DFT results

YInGaAlP4 [Pm]
functional: r²SCAN
formation energy: -0.66 eV atom⁻¹

Cd4SSeTe2 [#160]
functional: Stillinger-Weber (force field)
remark: without LO-TO splitting
ω_max(Γ): 343 1/cm

TiSn2C3 [#186]
functional: r²SCAN
hole effective mass (harmonic mean over directions): 0.487 m_e

SnGe7C2 [#119], biaxial ε∥ = +2%, (100) plane
functional: PBEsol
strain energy Es: 7.833 meV/atom
avg. in-plane stress (+ = tension): 2.159 GPa

MgSc2Hf [#123]
functional: LDA
remark: without LO-TO splitting
ω_max(Γ): 247 1/cm

dreyerite (BiVO4)
functional: MACE-MPA-0 (machine-learned potential)
remark: without LO-TO splitting
ω_max(Γ): 866 1/cm
expt.: highest zone-centre phonon = 858 cm⁻¹ (Raman)

Bi2TlO4F [#12], keeping the Bi2InO4F lattice
functional: r²SCAN
average distance from each atom to its closest neighbor: 2.292 Å
mean Tl-site bond distance (CN = 6): 2.274 Å

B4 ZnO, shear strain of +4.5% between the [0001] and [1-100] directions
functional: SCAN+rVV10
calculated band gap: 1.11 eV
expt.: unstrained ZnO (P63mc): band gap = 3.4 eV (0 K)